Simulation summary

CuV(PO4)2 in P-1 by r2SCAN+U → average volume per atom 11.1 Å³ per atom
Ge2Po in Cmcm by r2SCAN+D4 → average volume per atom 28.9 Å³ per atom
Sr3P4 in Fdd2 by r2SCAN → average volume per atom 26.1 Å³ per atom; vs expt.: volume 25.90 Å³/atom (diffraction)
orthorhombic CaZrO3 in Pnma by r2SCAN+rVV10 → average volume per atom 12.8 Å³ per atom; vs expt.: volume 12.87 Å³/atom (diffraction)
PbY2Te4 in P2/m by HSE06 → average volume per atom 35.9 Å³ per atom
Tm3Ru in Pnma by r2SCAN → average volume per atom 24.9 Å³ per atom
HfSe2S in P21/m by r2SCAN+rVV10 → average volume per atom 22.3 Å³ per atom
Ti3CdC2 in P63/mmc by r2SCAN → average volume per atom 13.3 Å³ per atom